First-principles data

We ran revPBE+D3(BJ) on a sheet of PbSn3O4 (space group Pmm2) (2 layers) and found that its theoretical energy gap is 1.09 eV. We ran GGA-PBE on C1 Na4 O6 Zr1(100) (space group C2, no. 5) (14.0 Å slab) and found that its theoretical energy gap is 2.88 eV. We ran r²SCAN on a (0001) film of Pb3Sn (about 11 Å thick, with Ge for the outermost Pb) and found that its theoretical energy gap is 0.00 eV. We ran HSE06@PBE on Ga1 In1 S2 (space group Pmn21, no. 31) and found that its theoretical energy gap is 2.11 eV. We ran GGA-PBE on a two-dimensional crystal of Mo1 S4 Ta1 (space group Pm, no. 6) (1 ML) and found that its theoretical energy gap is 0.00 eV. Measurements on InSb (F-43m) find a band gap of 0.24 eV (zinc blende). We ran revTPSS on zinc-blende InSb (space group F-43m, no. 216) and found that its theoretical energy gap is 0.00 eV. When a two-dimensional crystal of Ge1 S2 Sn1 (space group Pmc21, no. 26) (1 ML) is calculated with LDA, the theoretical energy gap is 1.31 eV. When a two-dimensional crystal of 3R-MoS2 (1 ML) is calculated with HSE06@PBE, the theoretical energy gap is 2.30 eV.